Relaxed structures from a DFT study of GaSb (F-43m) with Cd on 1.56% of the Ga sites (2.7×10²⁰ cm⁻³); periodic array of neutral dopants, at the undoped r2SCAN+rVV10 lattice

They can include metastable forms, forms that only their symmetry keeps from distorting, and reference structures, such as a clean host or a free molecule. Many lattices were held, and may come from another functional.

A doped cell (1 Cd, 63 Ga and 64 Sb atoms), relaxed in r2SCAN on the undoped crystal's lattice:
128
Lattice="0 12.2093 12.2093 12.2093 0 12.2093 12.2093 12.2093 0" pbc="T T T"
Cd 0 0 0
Ga 3.063 3.063 0.023
Ga 6.105 6.105 0.002
Ga 9.147 9.147 0.023
Sb 4.591 4.591 1.526
Sb 7.618 7.618 1.526
Sb 1.576 1.576 1.576
Sb 10.633 10.633 1.576
Ga 3.063 0.023 3.063
Ga 0.023 3.063 3.063
Ga 6.104 3.053 3.053
Ga 3.053 6.104 3.053
Ga 9.156 6.105 3.053
Ga 12.186 9.147 3.063
Ga 6.105 9.156 3.053
Ga 9.147 12.186 3.063
Sb 4.591 1.526 4.591
Sb 1.526 4.591 4.591
Sb 7.632 4.578 4.578
Sb 4.578 7.632 4.578
Sb 10.683 7.618 4.591
Sb 7.618 10.683 4.591
Sb 13.734 10.684 4.567
Sb 10.684 13.734 4.567
Ga 6.105 0.002 6.105
Ga 3.053 3.053 6.104
Ga 9.156 3.053 6.105
Ga 0.002 6.105 6.105
Ga 6.105 6.105 6.105
Ga 12.208 6.105 6.105
Ga 3.053 9.156 6.105
Ga 9.156 9.156 6.104
Ga 15.257 9.162 6.1
Ga 6.105 12.208 6.105
Ga 12.209 12.209 6.096
Ga 9.162 15.257 6.1
Sb 7.618 1.526 7.618
Sb 4.578 4.578 7.632
Sb 10.683 4.591 7.618
Sb 1.526 7.618 7.618
Sb 7.632 7.632 7.632
Sb 13.737 7.629 7.629
Sb 4.591 10.683 7.618
Sb 10.684 10.684 7.629
Sb 16.79 10.682 7.629
Sb 7.629 13.737 7.629
Sb 13.734 13.734 7.629
Sb 10.682 16.79 7.629
Ga 9.147 0.023 9.147
Ga 12.186 3.063 9.147
Ga 0.023 9.147 9.147
Ga 3.063 12.186 9.147
Ga 6.105 3.053 9.156
Ga 3.053 6.105 9.156
Ga 9.156 6.104 9.156
Ga 15.257 6.1 9.162
Ga 6.104 9.156 9.156
Ga 12.209 9.155 9.155
Ga 18.318 9.162 9.162
Ga 9.155 12.209 9.155
Ga 15.263 12.21 9.155
Ga 6.1 15.257 9.162
Ga 12.21 15.263 9.155
Ga 9.162 18.318 9.162
Sb 10.633 1.576 10.633
Sb 1.576 10.633 10.633
Sb 7.618 4.591 10.683
Sb 13.734 4.567 10.684
Sb 4.591 7.618 10.683
Sb 10.684 7.629 10.684
Sb 16.79 7.629 10.682
Sb 7.629 10.684 10.684
Sb 13.736 10.682 10.682
Sb 19.851 10.684 10.684
Sb 4.567 13.734 10.684
Sb 10.682 13.736 10.682
Sb 16.79 13.734 10.684
Sb 7.629 16.79 10.682
Sb 13.734 16.79 10.684
Sb 10.684 19.851 10.684
Ga 9.147 3.063 12.186
Ga 6.105 6.105 12.208
Ga 12.209 6.096 12.209
Ga 3.063 9.147 12.186
Ga 9.155 9.155 12.209
Ga 15.263 9.155 12.21
Ga 6.096 12.209 12.209
Ga 12.209 12.209 12.209
Ga 18.322 12.209 12.209
Ga 9.155 15.263 12.21
Ga 15.263 15.263 12.209
Ga 12.209 18.322 12.209
Sb 10.684 4.567 13.734
Sb 7.629 7.629 13.737
Sb 13.734 7.629 13.734
Sb 4.567 10.684 13.734
Sb 10.682 10.682 13.736
Sb 16.79 10.684 13.734
Sb 7.629 13.734 13.734
Sb 13.736 13.736 13.736
Sb 19.851 13.734 13.734
Sb 10.684 16.79 13.734
Sb 16.79 16.79 13.737
Sb 13.734 19.851 13.734
Ga 9.162 6.1 15.257
Ga 6.1 9.162 15.257
Ga 12.21 9.155 15.263
Ga 9.155 12.21 15.263
Ga 15.263 12.209 15.263
Ga 12.209 15.263 15.263
Ga 18.318 15.257 15.257
Ga 15.257 18.318 15.257
Sb 10.682 7.629 16.79
Sb 7.629 10.682 16.79
Sb 13.734 10.684 16.79
Sb 10.684 13.734 16.79
Sb 16.79 13.737 16.79
Sb 13.737 16.79 16.79
Sb 19.841 16.787 16.787
Sb 16.787 19.841 16.787
Ga 9.162 9.162 18.318
Ga 12.209 12.209 18.322
Ga 15.257 15.257 18.318
Ga 18.314 18.314 18.314
Sb 16.787 16.787 19.841
Sb 19.841 19.841 19.841
Sb 10.684 10.684 19.851
Sb 13.734 13.734 19.851
